DFT results

monoclinic Cl1 F2 Ge1 K1 (P2_1/m, #11); DFT (r2SCAN); electronic band gap at the r2SCAN level without SOC 4.08 eV
TlInPo2 (I4/mcm); DFT (r2SCAN); electronic band gap at the r2SCAN level without SOC 0.33 eV
Ni2In-type barium dihydride; DFT (r2SCAN); electronic band gap at the r2SCAN level without SOC 2.29 eV
trigonal Br6 Ca1 Rb1 Y1 (P-31c, #163); DFT (r2SCAN); electronic band gap at the r2SCAN level without SOC 5.03 eV
orthorhombic pentasodium aluminate (Na5AlO4) (Pmmn, #59); DFT (r2SCAN); electronic band gap at the r2SCAN level without SOC 3.06 eV
orthorhombic calcium zinc oxysulfide (CaZnOS) (Cmc2_1, #36); DFT (r2SCAN); electronic band gap at the r2SCAN level without SOC 3.25 eV; vs experiment: CaZnOS (P63mc): optical gap 4.5 eV (the peak of the host exciton's band, not its onset, at 10 K, by luminescence excitation spectroscopy, on a powder)
monoclinic Ag2 Br8 Mg3 (C2/m, #12); DFT (r2SCAN); electronic band gap at the r2SCAN level without SOC 3.48 eV
rhombohedral bismuthyl fluoride (BiOF) (R-3m, #166); DFT (r2SCAN); electronic band gap at the r2SCAN level without SOC 3.53 eV; vs experiment: BiOF (P4/nmm): band gap 3.6 eV (direct)